{"compound": "Cu2Sc", "space_group": "I4/mmm, #139", "method": "vdW-DF3-opt2", "E_f [eV/atom]": -0.29}
{"compound": "A15 V3Ga", "space_group": "Pm-3n", "method": "optB86b-vdW", "E_f [eV/atom]": -0.18}
{"compound": "niobium(V) fluoride", "space_group": "C2/m, #12", "method": "GGA-PBE", "remark": "it relaxed far from the starting structure", "E_f [eV/atom]": -3.12, "experiment": "formation enthalpy = -1814 kJ/mol (at 298 K, by fluorine combustion calorimetry)"}
{"compound": "monoclinic digallium trisulfide", "method": "r2SCANh", "computed E_gap [eV]": 3.00, "experiment": "band gap = 3.2 eV"}
{"compound": "B2 caesium iodide", "method": "SCAN", "E_f [eV/atom]": -1.75, "experiment": "formation enthalpy = -337 kJ/mol (298 K)"}
{"compound": "CdTl4I6", "space_group": "P4/mnc, #128", "method": "BEEF-vdW", "E_f [eV/atom]": -0.70}
{"compound": "CuAl2-type iron hemiboride", "method": "PBE+D3", "E_f [eV/atom]": -0.35, "experiment": "formation enthalpy = -71.2 kJ/mol (tetragonal)"}
{"compound": "AlZr3", "space_group": "Pm-3m, #221", "method": "OFR2", "magnetic moment [Bohr magnetons per atom]": 0.00}